First-principles data

[isotropic Eliashberg theory in r²SCAN] YPd2Si2 (space group I4/mmm): superconducting critical temperature T_c from the isotropic Eliashberg equations = 0.2 K; vs lab value: superconducting temperature 0.46 K
[isotropic Eliashberg theory in r²SCAN] Nb2MoSi2 (space group P4/mbm): superconducting critical temperature T_c from the isotropic Eliashberg equations = 2.3 K
[isotropic Eliashberg theory in PBEsol] tetragonal LiPdH (space group No. 123): superconducting critical temperature T_c from the isotropic Eliashberg equations = 0.0 K
[isotropic Eliashberg theory in r²SCAN] CaIrAl (space group Cmcm): superconducting critical temperature T_c from the isotropic Eliashberg equations = 0.2 K
[isotropic Eliashberg theory in PBEsol] cubic MgPd3H (space group No. 221): superconducting critical temperature T_c from the isotropic Eliashberg equations = 2.7 K
[isotropic Eliashberg theory in r²SCAN] Li2MgB2 (space group R-3m): superconducting critical temperature T_c from the isotropic Eliashberg equations = 1.7 K
[isotropic Eliashberg theory in PBEsol] tetragonal CaPd2P2 (space group No. 139): superconducting critical temperature T_c from the isotropic Eliashberg equations = 0.4 K; vs lab value: superconducting temperature 1 K (ThCr2Si2 type)
[isotropic Eliashberg theory in r²SCAN] CaPtSi3 (space group I4mm): superconducting critical temperature T_c from the isotropic Eliashberg equations = 1.7 K; vs lab value: superconducting temperature 2.3 K (from the heat capacity's onset, on a polycrystal with impurity phases)
[isotropic Eliashberg theory in PBEsol] trigonal HfZr2N3 (space group No. 164): superconducting critical temperature T_c from the isotropic Eliashberg equations = 7.5 K
[isotropic Eliashberg theory in r²SCAN] orthorhombic Sn6As2P3S (space group No. 65): superconducting critical temperature T_c from the isotropic Eliashberg equations = 6.3 K
[isotropic Eliashberg theory in PBEsol] tetragonal Ni5GaP (space group No. 123): superconducting critical temperature T_c from the isotropic Eliashberg equations = 0.0 K
[isotropic Eliashberg theory in PBEsol] cubic Li2CuPb (space group No. 216): superconducting critical temperature T_c from the isotropic Eliashberg equations = 0.0 K
[isotropic Eliashberg theory in PBEsol] cubic CaTl3 (space group No. 221): superconducting critical temperature T_c from the isotropic Eliashberg equations = 1.9 K; vs lab value: superconducting temperature 2 K
[isotropic Eliashberg theory in PBEsol] hexagonal SrSn5 (space group No. 191): superconducting critical temperature T_c from the isotropic Eliashberg equations = 4.3 K
[isotropic Eliashberg theory in PBEsol] Ti2AlN (space group P63/mmc): superconducting critical temperature T_c from the isotropic Eliashberg equations = 0.0 K
[isotropic Eliashberg theory in PBEsol] PdAg3 (space group I4/mmm): superconducting critical temperature T_c from the isotropic Eliashberg equations = 0.0 K